{"compound": "B2NP", "space_group": "P3m1", "method": "PET-OMAD-S (machine-learned potential)", "elastic constant C44 [GPa]": 157.3, "Poisson's ratio (Hill average)": 0.198, "Vickers hardness (empirical estimate) [GPa]": 24.38, "longitudinal speed of sound in a polycrystal [km/s]": 11.60, "transverse speed of sound in a polycrystal [km/s]": 7.118, "elastic Debye temperature [K]": 1138}
{"compound": "MgIn2SnN4", "space_group": "I-42m", "method": "HSE06", "mean electron effective mass [electron masses]": 0.13}
{"compound": "BeO", "space_group": "P63/m", "method": "r²SCAN", "calculated smallest direct gap [eV]": 7.103, "expt.": "BeO (wurtzite, P63mc): band gap 10.5 eV (approximate value)"}
{"compound": "CsCl-type RhHf", "method": "HSE06", "volume [Å³ per atom]": 17.2, "expt.": "volume 16.80 Å³/atom (diffraction)"}
{"compound": "Fr₂MoAgI₆", "space_group": "Fm-3m, No. 225", "method": "mBJ", "largest spin moment on one atom [μB]": 2.556}
{"compound": "Cd4PbTe5", "space_group": "R3m", "method": "HSE06", "calculated smallest direct gap [eV]": 1.612}
{"compound": "BaO₄Br₂", "space_group": "Ccce, No. 68", "method": "HSE06+D3", "volume [Å³ per atom]": 19.8}
{"compound": "RbLiCdO2", "space_group": "C2/m", "system": "+2% biaxial strain in the (001) plane", "method": "GGA-PBEsol", "energy relative to the unstrained cell [meV/atom]": 4.034, "mean in-plane stress, positive in tension [GPa]": 1.978}
{"compound": "KBa₂O₆At", "space_group": "R-3, No. 148", "method": "HISS", "volume [Å³ per atom]": 17.1}
{"compound": "ZrNi₆Al", "space_group": "P4/mmm, No. 123", "method": "TM", "calculated band gap [eV]": 0.00}
{"compound": "BeCu2GeTeSe3", "space_group": "P1", "method": "PET-OMat-S (machine-learned potential)", "volume [Å³ per atom]": 22.1}
{"compound": "RbNaI2O6", "space_group": "Pm", "method": "HSE06", "calculated band gap [eV]": 4.13}
{"compound": "Fe₄Ni₅", "space_group": "I4/mmm, No. 139", "method": "EAM (force field)", "shear modulus (Hill average) [GPa]": 57.50, "Young's modulus (Hill average) [GPa]": 152.2, "elastic constant C11 [GPa]": 264.6, "elastic constant C12 [GPa]": 38.40, "elastic constant C13 [GPa]": 128.0, "elastic constant C33 [GPa]": 177.2}
{"compound": "Hf₂TiSiC₄", "space_group": "P3m1, No. 156", "system": "P = 4 GPa", "method": "PBE0", "calculated band gap [eV]": 2.28}
{"compound": "ScInBiO2", "space_group": "I4mm", "method": "HSE06", "lowest optical phonon at the zone centre (negative if imaginary) [cm⁻¹]": -35.11}
{"compound": "VFe2Rh", "space_group": "I4/mmm", "method": "MACE-MPA-0 (machine-learned potential)", "formation energy [eV per atom]": -0.15}
{"compound": "Zr₃TiN", "space_group": "Pm-3m, No. 221", "method": "GGA-PBEsol", "lowest optical phonon at the zone centre (negative if imaginary) [cm⁻¹]": 165.2}
{"compound": "SrSiNb₂O₈", "space_group": "C2/m, No. 12", "method": "mBEEF", "volume [Å³ per atom]": 14.6}
{"compound": "BaSrCu₂Ga₂", "space_group": "P-3m1, No. 164", "method": "MACE-MPA-0 (machine-learned potential)", "volume [Å³ per atom]": 26.2}
{"compound": "GaCl", "space_group": "C2/m, No. 12", "system": "+3.6% [100]/[010] shear strain", "method": "LDA (VWN)", "calculated band gap [eV]": 0.36}
{"compound": "D03 Fe₃Ga", "system": "P = 2 GPa", "method": "PET-OMat-S (machine-learned potential)", "volume [Å³ per atom]": 11.6, "expt.": "Fe3Ga (Pm-3m) at ambient pressure: volume 12.45 Å³/atom (diffraction)"}
{"compound": "CrAu₅", "space_group": "P4/mmm, No. 123", "method": "GGA-PBEsol", "remark": "not the ground state", "transverse speed of sound in a polycrystal [km/s]": 1.332, "elastic Debye temperature [K]": 176.2}
{"compound": "Au₂InSn", "space_group": "I-4m2, No. 119", "method": "r²SCAN", "volume [Å³ per atom]": 21.0}
{"compound": "Mg2Ga", "space_group": "P63/mmc", "method": "r2SCAN+rVV10", "calculated band gap [eV]": 0.00}
{"compound": "Sc₃GaN", "space_group": "P6₃/mmc, No. 194", "method": "HSE12s", "density of states within about 0.2 eV of the Fermi level [states/eV per atom]": 0.707}
{"compound": "Ca₃SiO₅", "space_group": "P-43m, No. 215", "method": "M05", "calculated band gap [eV]": 6.05}
{"compound": "3R-WS₂", "system": "+1.2% [1-100] uniaxial strain", "method": "SCAN+rVV10", "energy relative to the unstrained cell [meV/atom]": 1.402, "uniaxial stress, positive in tension [GPa]": 2.825}
{"compound": "LaSbO4", "space_group": "I41/a", "method": "r²SCAN", "calculated smallest direct gap [eV]": 3.504}
{"compound": "ScCo₃Al₂", "space_group": "P4/mmm, No. 123", "method": "SevenNet-0 (machine-learned potential)", "lowest optical phonon at the zone centre (negative if imaginary) [cm⁻¹]": 116.6}
{"compound": "TeO₂", "space_group": "Pmc2₁, No. 26", "method": "HSE06+D3", "volume [Å³ per atom]": 15.6, "expt.": "TeO2 (P41212): volume 14.70 Å³/atom (diffraction)"}
{"compound": "NaCuAsO₄", "space_group": "I-4, No. 82", "method": "r²SCAN", "hole mass (harmonic mean over directions) [m_e]": 3.562, "largest spin moment on one atom [μB]": 0.705}
{"compound": "BaZnAsH", "space_group": "P3m1, No. 156", "method": "DSH", "calculated smallest direct gap [eV]": 2.145}